Calculated properties

Crystal & Space group & Case & Method & Result & experiment \\
\hline
Sr$_2$RuFeO$_6$ & P4/mmm & - & PBEsol & lattice parameter along the a axis 5.516 Å; unit-cell parameter c 3.801 Å; calculated density 6.147 g/cm^3; ⟨d$_{NN}$⟩ 2.080 Å & - \\
Ta2W2MoN5 & C2 & at 8 GPa & PBEsol & lattice parameter along the a axis 6.366 Å; unit-cell edge length b 4.954 Å; unit-cell parameter c 6.389 Å; calculated density 14.76 g/cm^3; ⟨d$_{NN}$⟩ 2.163 Å; shortest bond length from N to its first coordination sphere 2.158 Å & - \\
CoNi$_3$Si$_8$ & R$\bar{3}$m & - & LDA & lattice parameter along the a axis 3.770 Å; unit-cell parameter c 36.90 Å; calculated density 5.042 g/cm^3; ⟨d$_{NN}$⟩ 2.287 Å; shortest bond length from Si to its first coordination sphere 2.253 Å; distance from silicon to the furthest atom in its first coordination sphere 2.660 Å & - \\
Cr$_8$Fe$_3$Ge$_3$Si$_2$ & Pm$\bar{3}$m & - & PBE & lattice parameter along the a axis 5.826 Å & - \\
In2AlN3 & P-3m1 & at 8 GPa & r²SCAN & lattice parameter along the a axis 3.113 Å; unit-cell parameter c 7.719 Å; calculated density 7.656 g/cm^3; ⟨d$_{NN}$⟩ 2.178 Å & - \\
Cu2CoNi9O16 & P-4m2 & - & PBE+U & lattice parameter along the a axis 5.853 Å; unit-cell parameter c 8.274 Å & - \\
InAlAsSb & P3m1 & uniaxially strained by -0.5% along [11$\bar{2}$0] & PBEsol & lattice parameter along the a axis 4.295 Å; unit-cell parameter c 7.142 Å; calculated density 4.942 g/cm^3; ⟨d$_{NN}$⟩ 2.608 Å; shortest bond length from Al to its first coordination sphere 2.563 Å; distance from aluminum to the furthest atom in its first coordination sphere 2.667 Å & - \\
Hf$_2$ZrO$_6$ & P$\bar{3}$m1 & P = 10 GPa & r²SCAN & lattice parameter along the a axis 3.532 Å; unit-cell parameter c 8.652 Å; calculated density 9.665 g/cm^3; ⟨d$_{NN}$⟩ 2.154 Å; shortest bond length from Zr to its first coordination sphere 2.170 Å; distance from zirconium to the furthest atom in its first coordination sphere 2.187 Å & - \\
SnGeSeTe & - & nanosheet & rev-vdW-DF2 & lattice parameter along the a axis 4.216 Å; unit-cell edge length b 4.564 Å; ⟨d$_{NN}$⟩ 2.728 Å; thickness between the outermost atoms 8.689 Å; shortest bond length from Sn to its first coordination sphere 2.733 Å; distance from tin to the furthest atom in its first coordination sphere 3.232 Å & - \\
2-manganese tetraphosphide & P$\bar{1}$ & - & PBEsol & lattice parameter along the a axis 5.060 Å; unit-cell edge length b 5.770 Å; unit-cell parameter c 5.804 Å; calculated density 4.193 g/cm^3; ⟨d$_{NN}$⟩ 2.198 Å & a = 5.861, b = 5.104, c = 5.836 Å (diffraction, on the paper's own axes), density 4.065 g/cm³ (triclinic 2-layer (2L), 298 K, X-ray density) \\
Sn$_3$SiO$_8$ & Pmmm & +2% biaxial strain parallel to (010) & PBE & lattice parameter along the a axis 3.179 Å; unit-cell edge length b 6.531 Å; unit-cell parameter c 6.838 Å; calculated density 5.991 g/cm^3; ⟨d$_{NN}$⟩ 1.983 Å; shortest bond length from Si to its first coordination sphere 1.851 Å & - \\
ScIn3N4 & Cm & +0.8% biaxial strain in the (001) plane & PBEsol & lattice parameter along the a axis 12.90 Å; unit-cell edge length b 3.560 Å; unit-cell parameter c 6.072 Å; calculated density 6.051 g/cm^3; ⟨d$_{NN}$⟩ 2.131 Å; shortest bond length from Sc to its first coordination sphere 2.103 Å & - \\